DFT results

Formula  Symmetry  Case  Theory  Remark  Result  expt.
K2LiGaAs2  Cmce  Zn at the Ga position (ZnGa), 1/4 substitution  r2SCANh  doubtful: the k-mesh, or the interpolation on it, may be too coarse  theoretical maximum gap around the Fermi energy 1.299 eV; net magnetic moment of the simulation cell (spin only) 1 μB; largest single-site spin moment (m_max) 0.078 μB  -
barium diazide (BaN6)  P21/m  -  HSE06  -  theoretical maximum gap around the Fermi energy 5.091 eV; theoretical highest occupied to lowest unoccupied eigenvalue gap 5.091 eV  -
MgLa2VO6  R-3  neutral Mg on the La site (Mg_{La}), 30 atoms/cell  HSE06  doubtful  theoretical maximum gap around the Fermi energy 1.988 eV  -
In2S3  R-3c  -  HSE06  -  theoretical maximum gap around the Fermi energy 1.431 eV; theoretical highest occupied to lowest unoccupied eigenvalue gap 1.431 eV  In2S3 (beta, tetragonal, I41/amd): band gap = 2.0 eV (single crystal, optical absorption)
CdI2-type nickel(IV) oxide  -  -  HSE06+D3(BJ)  -  theoretical maximum gap around the Fermi energy 2.471 eV; theoretical highest occupied to lowest unoccupied eigenvalue gap 2.471 eV  -
CaIrO3-type magnesium metasilicate  -  Ti at the Mg position (TiMg), 1/10 substitution  SCAN+rVV10  -  theoretical maximum gap around the Fermi energy 3.904 eV; theoretical highest occupied to lowest unoccupied eigenvalue gap 1.337 eV  undoped MgSiO3 (enstatite, Pbca): band gap = 8.8 eV (300 K, normal-incidence specular reflectance)
FrKCl2  R-3m  Ba substituting for K, 1 in 7  AM05  doubtful: the moment doesn't fit the electron count, so bands are partly filled on this k-mesh  theoretical maximum gap around the Fermi energy 4.294 eV; theoretical highest occupied to lowest unoccupied eigenvalue gap 0.000 eV  -
Ca2SnO4  Pbam  Pt substituting for Sn, 1 in 4  HSE06  -  theoretical maximum gap around the Fermi energy 3.586 eV; theoretical highest occupied to lowest unoccupied eigenvalue gap 3.586 eV  undoped Ca2SnO4 (Pbam): band gap = 5.05 eV
orthorhombic strontium tin oxide  Pnma  Lu at the Sr position (LuSr), 1/8 substitution  r2SCAN+D3(BJ)  -  theoretical maximum gap around the Fermi energy 2.531 eV; theoretical highest occupied to lowest unoccupied eigenvalue gap 0.000 eV  undoped SrSnO3 (Pnma): band gap = 3.93 eV
Sc2InN3  Pmmm  neutral In vacancy (VIn), 24 atoms/cell  SOGGA11  doubtful: the moment doesn't fit the electron count, so bands are partly filled on this k-mesh  theoretical maximum gap around the Fermi energy 0.820 eV; theoretical highest occupied to lowest unoccupied eigenvalue gap 0.000 eV  -
Pb4SnS4Se  C2  Sb at the Sn position (SbSn), 1/5 substitution  HSE06  doubtful: the cells may differ in a second way, such as a distortion that only some of them made, so their differences needn't come from the stated change  theoretical maximum gap around the Fermi energy 0.745 eV  -
Ga3AlAs4  P-4m2  S at the As position (SAs) (next to 2 Al and 2 Ga), 1/16 substitution  SOGGA  -  theoretical maximum gap around the Fermi energy 0.654 eV; theoretical highest occupied to lowest unoccupied eigenvalue gap 0.000 eV  Ga0.75Al0.25As (alloy, F-43m): band gap = 1.81 eV (film, 300 K, direct, reflectivity)
As2SSe2  C2/m  Si at the As position (SiAs) (6-fold site), 1/12 substitution  rVV10  -  theoretical maximum gap around the Fermi energy 0.533 eV; theoretical highest occupied to lowest unoccupied eigenvalue gap 0.000 eV  undoped As2SSe2 (amorphous): optical gap = 1.62 eV (298 K, glass; edge at 15% transmission, 0.178 cm thick (absorption about 8 cm-1), optical transmission)
Rb2ThCl2I4  C2/m  neutral O interstitial, 36-atom cell  PBEsol  -  theoretical maximum gap around the Fermi energy 2.262 eV; theoretical highest occupied to lowest unoccupied eigenvalue gap 2.262 eV  -
In5Al3PSb7  Pm  Bi at the Sb position (BiSb) (site 4 of 7), 1/14 substitution  HSE06  -  theoretical maximum gap around the Fermi energy 0.439 eV; theoretical highest occupied to lowest unoccupied eigenvalue gap 0.439 eV  -
Ga3AlBAs5  Cm  -  r2SCAN+rVV10  -  theoretical maximum gap around the Fermi energy 0.878 eV; theoretical highest occupied to lowest unoccupied eigenvalue gap 0.878 eV  -
scheelite-type CaMoO4  I41/a  V substituting for Ca, 1 in 8  r2SCANh  -  theoretical maximum gap around the Fermi energy 2.318 eV; theoretical highest occupied to lowest unoccupied eigenvalue gap 1.902 eV; net magnetic moment of the simulation cell (spin only) 3 μB; largest single-site spin moment (m_max) 2.354 μB  undoped CaMoO4 (I41/a): band gap = 4.76 eV (single crystal, optical absorption edge)
BSF  Amm2  neutral S interstitial (S_{i}), 24 atoms/cell  N12  -  theoretical maximum gap around the Fermi energy 1.995 eV; theoretical highest occupied to lowest unoccupied eigenvalue gap 1.995 eV  -
Hf2VSnS8  P2/m  neutral S vacancy (Vac_{S}) (next to 1 Hf and 2 V), 36 atoms/cell  HSE06+D3(BJ)  -  theoretical maximum gap around the Fermi energy 1.009 eV; theoretical highest occupied to lowest unoccupied eigenvalue gap 1.009 eV; net magnetic moment of the simulation cell (spin only) 5 μB; largest single-site spin moment (m_max) 1.996 μB  -
Cd5HgS4Te2  P1  neutral Te vacancy (next to 3 Cd and 1 Hg), 24-atom cell  mTASK  -  theoretical maximum gap around the Fermi energy 1.875 eV; theoretical highest occupied to lowest unoccupied eigenvalue gap 1.875 eV  -
Cd4Se3Te  Pc  Bi substituting for Te, 1 in 4  HSE06  doubtful: a hybrid seldom loses a moment, so this one has probably kept a false state from its start  theoretical maximum gap around the Fermi energy 0.476 eV; theoretical highest occupied to lowest unoccupied eigenvalue gap 0.000 eV; net magnetic moment of the simulation cell (spin only) 0.000 μB; largest single-site spin moment (m_max) 0.000 μB  -
In4GaAs5  Cm  neutral Ga-on-In antisite (site 1 of 4), 30-atom cell  HSE06  -  theoretical maximum gap around the Fermi energy 0.309 eV; theoretical highest occupied to lowest unoccupied eigenvalue gap 0.309 eV  In0.8Ga0.2As (alloy, zinc blende, F-43m): band gap = 0.51 eV (film, 300 K, photoluminescence)
Pb3SnTe4  Cmmm  Se at the Te position (SeTe) (next to 4 Pb and 2 Sn), 1/16 substitution  HSE06  doubtful: the cells may differ in a second way, such as a distortion that only some of them made, so their differences needn't come from the stated change  theoretical maximum gap around the Fermi energy 0.755 eV; theoretical highest occupied to lowest unoccupied eigenvalue gap 0.755 eV  -
Sc2InAlN4  Cmmm  -  HSE06  -  theoretical maximum gap around the Fermi energy 2.070 eV; theoretical highest occupied to lowest unoccupied eigenvalue gap 2.070 eV  -
Fr3Cu3As2  R-3m  Sn at the As position (SnAs), 1/8 substitution  DD-r2SCANH  doubtful  theoretical maximum gap around the Fermi energy 1.015 eV  -
Pb10S9Se  C2/m  neutral S vacancy (site 3 of 5), 40-atom cell  HSE06  -  theoretical maximum gap around the Fermi energy 0.487 eV; theoretical highest occupied to lowest unoccupied eigenvalue gap 0.487 eV  -
Ga2S2Se  I41md  neutral S vacancy (VS), 40 atoms/cell  evGW0@r2SCAN  -  theoretical maximum gap around the Fermi energy 3.511 eV; theoretical highest occupied to lowest unoccupied eigenvalue gap 3.511 eV  -
MgZn5S4Se2  Cm  -  HSE06  -  theoretical maximum gap around the Fermi energy 3.073 eV; theoretical highest occupied to lowest unoccupied eigenvalue gap 3.073 eV  -
Ga7P6As  Cm  Ge at the P position (GeP) (site 4 of 6), 1/12 substitution  WC  -  theoretical maximum gap around the Fermi energy 1.092 eV; theoretical highest occupied to lowest unoccupied eigenvalue gap 0.000 eV  -
Gd3YO6  R-3  Pb at the Y position (PbY) (site 2 of 2), 1/4 substitution  HISS  -  theoretical maximum gap around the Fermi energy 2.853 eV; theoretical highest occupied to lowest unoccupied eigenvalue gap 1.417 eV; net magnetic moment of the simulation cell (spin only) 85 μB; largest single-site spin moment (m_max) 6.920 μB  -
ScAs3S6  P21/m  Sb at the As position (SbAs) (site 3 of 3), 1/12 substitution  SCAN+rVV10  -  theoretical maximum gap around the Fermi energy 0.688 eV; theoretical highest occupied to lowest unoccupied eigenvalue gap 0.688 eV  -
In3GaAlSb5  Imm2  -  HSE06  -  theoretical maximum gap around the Fermi energy 0.591 eV; theoretical highest occupied to lowest unoccupied eigenvalue gap 0.591 eV  -